(0001)-oriented Fe2Co2Ge surface in R-3m, 8.2-Å-thick slab by WC → net magnetization 1.6 μ_B/atom
Ba2MnO4 in I4/mmm, (001) surface, 13.1 Å film by DFT-HSE06 (remark: not the ground state) → net magnetization 0.4 μ_B/atom
(11-20)-oriented PbMn2Cl6 surface in P-31m, 12.9-Å-thick slab by DFT-PBEsol → net magnetization 1.1 μ_B/atom
Pd4MnPt5Ni4 in Amm2 by DFT-PBEsol → net magnetization 0.6 μ_B/atom
Ni3Cu in C2/m, (010) surface, 6.2 Å film by DFT-r2SCAN → net magnetization 0.5 μ_B/atom
CrPdPt3 in Cm by DFT-PBEsol → net magnetization 0.3 μ_B/atom
Fe3Ni2 in Pmna by DFT-r2SCAN → net magnetization 1.9 μ_B/atom; vs experiment: Fe0.6Ni0.4 (alloy, Fm-3m): saturation moment per atom = 1.673 μB (5 K, SQUID magnetometry)
CaMnFeC2 in Fdd2 by DFT-r2SCAN (remark: doubtful) → net magnetization 0.2 μ_B/atom
MnFeSi in P-62m by DFT-r2SCAN → net magnetization 1.7 μ_B/atom
MnCo8 in I4/mmm, (001) surface, 6.9 Å film by DFT-PBEsol → net magnetization 1.9 μ_B/atom
RhCo3Pt, (11-20) film, about 8 Å thick, with Ir for the outermost Rh by DFT-r2SCAN → net magnetization 1.4 μ_B/atom
CrAl3, (0001) thin film, about 9 Å thick, with zinc in place of the outermost aluminum by MS0 → net magnetization 0.9 μ_B/atom